ringwoodite (Mg2SiO4), biaxially strained by -3.6% in the (001) plane, cell otherwise fixed / rigid-ion Morse (force field) / strain-induced change in total energy: 37.77 meV/atom / half-trace of the in-plane stress tensor (compression negative): -19.19 GPa
ScMnFe3Co [R3m] / r2SCAN+rVV10 / net magnetization: 1.99 μB/atom
MgPb2SSe2 [P3m1] / PBEsol (remark: doubtful: the gap is so narrow that the bands may be inverted) / orientationally averaged effective hole mass (harmonic average): 0.196 m₀
YCuW2O8 [P-1] / DSH / theoretical electronic band gap: 3.28 eV
scheelite-type ScVO4 [No. 88], (001) biaxial strain, ε = +0.75% / r2SCANh / theoretical electronic band gap: 3.71 eV; vs measured: unstrained ScVO4 (I41/amd): optical gap 3.49 eV (77 K, lowest band of the luminescence excitation spectrum)
Ti3Mo2Ni [No. 123] / r2SCAN / mean density of states in a window of roughly ±0.2 eV centred on EF: 1.024 states/eV per atom / direction-averaged Drude plasma frequency: 5.138 eV / ħω_p,ab: 5.575 eV / c-axis unscreened plasma energy: 4.125 eV / bulk resistivity × MFP, directional mean: 7.782 10⁻¹⁶ Ω m² / in-plane ρ0 × λ (⊥ c): 6.475 10⁻¹⁶ Ω m²
TaCo2B4 [No. 71] / HSE06 / volume per atom: 8.2 A^3/atom
ordered Ga0.25Al0.75N [No. 166] / r2SCAN / unit-cell parameter a: 2.887 Å / c-axis lattice parameter: 28.31 Å / mass per unit volume: 5.039 g/cm³ / average nearest-neighbor distance ⟨dNN⟩: 2.033 Å / minimum first-shell distance around N: 2.021 Å / longest N–neighbour distance in the first coordination sphere: 2.083 Å